formula  space group  case  functional  result  expt.
AgMnSe₂ (silver manganese selenide)  P3m1, No. 156  -  r2SCAN  maximum atomic magnetic moment μ_max 3.98 μ_B; magnetization 0.54 T; unsigned degree of spin polarisation at EF 100 %; energy by which FM order is favored over the best competing order 18 meV per magnetic atom  -
HgGaAsCl2  Fddd  -  r2SCAN  mass density 4.98 g/cm³; energy above the convex hull of competing phases 6 meV atom⁻¹; cohesive energy 2.57 eV per atom  -
Ca₂HgAs₂ (calcium mercury arsenide)  Cmc2₁, No. 36  -  r2SCAN  shear modulus μ 28 GPa; Young's modulus E 69 GPa  -
YGaC₃ (yttrium gallium carbide)  P6/mmm, No. 191  -  r2SCAN  total magnetic moment per atom 0.00 Bohr magnetons per atom  -
BeGe₂Si₃As₂  P-4m2, No. 115  temperature: 300  Boltzmann equation in r2SCAN  lattice thermal conductivity (κxx + κyy + κzz)/3 at 300 K in r2SCAN 90.7 W/mK; worst-direction phonon thermal conductivity kph at 300 K (Boltzmann transport, r2SCAN) 70.45 W/mK; ratio of maximum to minimum directional lattice thermal conductivity at 300 K from the Boltzmann transport equation with the r2SCAN functional 1.43; ⟨Γ/ω⟩ (phonon BTE, r2SCAN, 300 K) 0.26 %; relative coherence contribution to the lattice thermal conductivity at 300 K (BTE, r2SCAN) 0.07 %  -
Hf₂SnGeO₈  I-42m, No. 121  -  r2SCAN  mass density 8.67 g/cm³; cohesive energy 6.30 eV per atom  -
Ω-U₂Mo  -  (10-11) face  r2SCAN+rVV10  γ_surf 2.57 J/m^2  -
Ag4Br  Cmcm  -  rev-vdW-DF2  mass density 8.17 g/cm³; energy above the convex hull of competing phases 43 meV atom⁻¹; density of states at the Fermi level 0.21 per eV per atom  -
BaCuAs₂O₇  P2₁/c, No. 14  -  r2SCAN+U  mass density 4.80 g/cm³; energy above the convex hull of competing phases -16 meV atom⁻¹  -
TlBa₂PbO₆ (thallium barium lead oxide)  Pmna, No. 53  -  r2SCAN+rVV10  transport spin polarisation Pt (negative for minority spin) 0.00 %; vF (rms) 3.40 10⁵ m/s; lowest Drude plasma frequency in any crystal direction 2.26 eV; ρλ figure of merit 32.6 10⁻¹⁶ Ω m²; best-axis ρλ product 29.5 10⁻¹⁶ Ω m²; ρλ along the worst axis 35.8 10⁻¹⁶ Ω m²  -
LiGaTi2O6  R3  -  r2SCAN  static εr 29.0  -
LiAg₃In₄Te₈ (lithium silver indium telluride)  P-4, No. 81  -  r2SCAN  formation energy from the elements -0.48 eV per atom  -
layered perovskite Sr₂RuO₄  -  double counting: following, bands: r2scan, kelvin: 600, wavelength: 633  r2SCAN+DMFT at 600 K with no U on the anions, paramagnetic, from the conductivity under 0.5 eV  plasma energy from the DMFT conductivity integrated up to 0.5 eV 2.86 eV  -
Ta₁₀Sb₅As₂Te  Pm, No. 6  -  r2SCAN+rVV10  incompressibility 122 GPa  -
Mg₂Rh₂B (magnesium rhodium boride)  I4/mmm, No. 139  -  PBEsol  mass density 6.37 g/cm³; density of states at the Fermi level 0.17 per eV per atom  -
beta-PbTeO₃  -  -  r2SCAN  cell volume per atom 17.7 Å³/atom  PbTeO3 (C2/c): volume 17.79 Å³/atom (diffraction)